Simulation summary

crystal  space group  system  theory  remark  result  measured
Ba2LaRuO6  R-3  -  mBJ  -  largest local spin magnetic moment μ_spin 2.123 μ_B  Ba2LaRuO6 (P-1): ordered moment = 1.96 μB (powder, for Ru, neutron diffraction)
Sr2CuFe2O5  Immm  -  PBE+U  -  largest local spin magnetic moment μ_spin 3.650 μ_B  -
Na3Mn2FeO6  P-1  -  r2SCAN meta-GGA  -  largest local spin magnetic moment μ_spin 4.090 μ_B  -
PdV2O6  R3  -  r2SCAN meta-GGA  -  largest local spin magnetic moment μ_spin 1.260 μ_B  -
Cu2MnN2  P-3m1  -  HSE06 hybrid DFT  -  largest local spin magnetic moment μ_spin 2.714 μ_B  -
Na3Mg3FeGe4  P6_3mc  -  DFT (PBE)  -  largest local spin magnetic moment μ_spin 1.790 μ_B  -
YZr2Co9  R3m  -  DFT (PBE)  -  largest local spin magnetic moment μ_spin 1.280 μ_B  -
EuPbTe2  R-3m  -  DFT (PBE)  -  largest local spin magnetic moment μ_spin 6.637 μ_B  -
WV2MoO10  P-4  -  r2SCAN meta-GGA  -  largest local spin magnetic moment μ_spin 0.980 μ_B  -
tolbachite (CuCl2)  C2/m  -  PBE+D3(BJ)  -  largest local spin magnetic moment μ_spin 0.490 μ_B; relative energy E_rel (reference: R-3m structure) -47.77 meV/atom  ordered moment = 0.5 μB (for Cu, at 2 K, by neutron diffraction, on a powder)
Ti2TaNbO8  C2/m  -  DFT (PBE)  doubtful  largest local spin magnetic moment μ_spin 0.398 μ_B  -
H2NiO2  P3m1  -  SCAN  not the ground state  largest local spin magnetic moment μ_spin 1.672 μ_B  H2NiO2 (beta, brucite type, P-3m1): ordered moment = 2 μB (powder, for Ni, neutron diffraction)
La2MnNiO6  P21/c  -  r2SCAN meta-GGA  -  largest local spin magnetic moment μ_spin 3.000 μ_B  La2MnNiO6 (double perovskite): ordered moment = 3 μB (ceramic, for Mn, neutron diffraction)
BaFe9Ge2  I4_1/amd  -  DFT (PBE)  -  largest local spin magnetic moment μ_spin 2.370 μ_B  -
SrCaTiMnO6  Pmmm  -  RPBE  -  largest local spin magnetic moment μ_spin 2.595 μ_B  -
Cr2OSeBr2  Pmm2  -  rev-vdW-DF2  -  largest local spin magnetic moment μ_spin 3.072 μ_B  -
Mn3Pd4O6F6  I-43m  -  PBE+U  -  largest local spin magnetic moment μ_spin 4.030 μ_B  -
Mn2PCl  Cm  -  DFT (PBE)  -  largest local spin magnetic moment μ_spin 3.627 μ_B  -
AgVS2O8  C2/m  -  PBE+U  -  largest local spin magnetic moment μ_spin 1.900 μ_B  -
HfVTi2O8  Cmm2  -0.5% biaxial strain in the (100) plane  optB86b-vdW  -  largest local spin magnetic moment μ_spin 0.885 μ_B  -
KNi4In2  I4/mcm  -  DFT (PBE)  -  largest local spin magnetic moment μ_spin 0.000 μ_B  -
Eu2Zn3Si  Pmc2_1  -  PBE+U  -  largest local spin magnetic moment μ_spin 6.740 μ_B  -
Mg3NiGe2O8  P-3m1  -  PBE+U  -  largest local spin magnetic moment μ_spin 1.830 μ_B  -
Mn2ZnTe3  P-3m1  -  HSEsol  -  largest local spin magnetic moment μ_spin 4.368 μ_B  -